tetragonal lanthanum copper nitride LaCuN [P4_2/mmc, No. 131] by HSE06 (remark: doubtful: it includes the strain energy of another functional's geometry) => ΔHf -0.62 eV per atom
orthorhombic TaSi3CGe3 [Pmm2, No. 25] by PET-MAD-S 1.6 (machine-learned potential) => ΔHf 0.24 eV per atom
LaRhIn5 [P4/mmm] by HSE06 => ΔHf -0.61 eV per atom
HfMnRuRh [F-43m] by RPA@PBEsol (remark: doubtful: it includes the strain energy of another functional's geometry) => ΔHf -0.56 eV per atom
tetragonal WNi3Mg2 intermetallic [P4/mmm, No. 123] by r²SCAN => ΔHf -0.01 eV per atom
CdHg3SSe3 [Pm] by r2SCAN+rVV10 => ΔHf -0.34 eV per atom
monoclinic barium indium oxide BaIn2O4 [P2_1/m, No. 11] by MACE-MPA-0 (machine-learned potential) => ΔHf -2.06 eV per atom
rhombohedral lead bismuth iodide Pb2BiI [R-3m, No. 166] by r²SCAN => ΔHf -0.34 eV per atom
rhombohedral aluminum selenide AlSe [R3m, No. 160] by r2SCAN-L (remark: doubtful: it includes the strain energy of another functional's geometry) => ΔHf -0.82 eV per atom
rhombohedral GaGeSb [R-3m, No. 166] by HSE06 => ΔHf -0.07 eV per atom
rhombohedral vanadium molybdenum fluoride VMoF6 [R-3, No. 148] by AM05 (remark: doubtful: it includes the strain energy of another functional's geometry) => ΔHf -2.42 eV per atom
Hf2Ti2CN3 [P-3m1] by HSE06 => ΔHf -1.43 eV per atom
B2 CoZr by r²SCAN (remark: not the ground state) => ΔHf -0.34 eV per atom; vs observed: formation enthalpy -71.6 kJ/mol (298 K, direct synthesis calorimetry)
trigonal barium strontium sulfide BaSr2S3 [P-3m1, No. 164] by r²SCAN => ΔHf -2.44 eV per atom
AgRbK2OI2 [I4mm] by PBEsol => ΔHf -1.12 eV per atom
orthorhombic Sc3Ir2Cu intermetallic [Cmmm, No. 65] by r2SCAN-L (remark: doubtful: it includes the strain energy of another functional's geometry) => ΔHf -0.84 eV per atom